Calculated properties

Task: estimate the PBEsol result for the (111) surface of PdPtCdSn in Cmcm.
Answer: work function φ 4.47 eV

Q: What does HSE06+D3 give for LuGeSe₃ in R3̄, No. 148?
A: The V/N is 25.1 Å³ per atom.

Q: What does r2SCAN give for ZrNb₂C₃ in Immm, No. 71?
A: The total magnetic moment per atom is 0.00 μB per atom.

Task: estimate the HSE06 result for Sn(SO₄)₂ in P3̄, No. 147.
Answer: V/N 14.9 Å³ per atom

Q: What does r2SCAN+U give for Cu₅PdGe₅O₁₄(CO₄) in P1, No. 1?
A: The density ρ is 3.74 g/cm^3 and the ΔE vs. competing phases is 112 meV/atom.

Task: estimate the r2SCAN+rVV10 result for GaSeI in Pca2₁, No. 29.
Answer: incompressibility 16 GPa

In experiments on BN (F-43m), the volume is 5.91 Å³/atom (diffraction).
Task: estimate the HSE06 result for BN in P6₃mc, No. 186.
Answer: V/N 5.8 Å³ per atom

Task: estimate the PBE0 result for Rb₄Hf₂B₇N₇F₁₂ in P1, No. 1.
Answer: Eg (PBE0) 6.80 eV